[Vashishta (force field)] β-SiC, +3% uniaxial deformation along [111]: volume = 11 Å^3/atom; vs measured: unstrained SiC (F-43m): volume = 10.35 Å³/atom (diffraction)
[GGA-PBE] MgCNi3 [Pm-3m], +1% biaxial strain in the (001) plane: volume = 11 Å^3/atom
[r²SCAN] TiP-type ZrAs, biaxially strained by +2.4% in the (0001) plane: volume = 21 Å^3/atom; vs measured: unstrained ZrAs (P63/mmc): volume = 20.16 Å³/atom (diffraction)
[GGA-PBEsol] wurtzite CdTe: volume = 34 Å^3/atom; vs measured: CdTe (F-43m): volume = 34.01 Å³/atom (diffraction)
[EAM (force field)] tetragonal TaMo₃ [No. 123]: volume = 16 Å^3/atom
[GGA-PBEsol] δ′-NbN [No. 194], biaxially strained by +2% in the (0001) plane: volume = 11 Å^3/atom; vs measured: unstrained NbN (P63/mmc): volume = 10.55 Å³/atom (diffraction)
[PET-OMAD-S+D3(BJ) (machine-learned potential)] ScAlN2 [R-3m]: volume = 10 Å^3/atom
[GGA-PBEsol] CaMg2As2 [P-3m1], +0.75% biaxial strain in the (0001) plane: volume = 23 Å^3/atom; vs measured: unstrained CaMg2As2 (P-3m1): volume = 23.26 Å³/atom (diffraction)
[PW91] trigonal GaAl₂P₃ [No. 156]: volume = 21 Å^3/atom
[PET-OMat-S (machine-learned potential)] trigonal TiMoSi [No. 156]: volume = 16 Å^3/atom
[GGA-PBEsol] purple plague (AuAl₂), biaxially strained by +1% in the (001) plane: volume = 18 Å^3/atom; vs measured: unstrained AuAl2 (Fm-3m): volume = 18.00 Å³/atom (diffraction)
[PET-MAD-S 1.6 (machine-learned potential)] rock-salt NaBr [No. 225], biaxially strained by -1% in the (110) plane: volume = 26 Å^3/atom; vs measured: unstrained NaBr (Fm-3m): volume = 26.64 Å³/atom (diffraction)
[GGA-PBEsol] tetragonal SbAl [No. 141]: volume = 22 Å^3/atom; vs measured: SbAl (F-43m): volume = 28.86 Å³/atom (diffraction)
[GGA-PBE] chernovite (YAsO₄): volume = 14 Å^3/atom; vs measured: volume = 12.40 Å³/atom (diffraction)
[EAM (force field)] tetragonal TaMo [No. 129]: volume = 17 Å^3/atom
[GGA-PBE] rutile RhO₂: volume = 11 Å^3/atom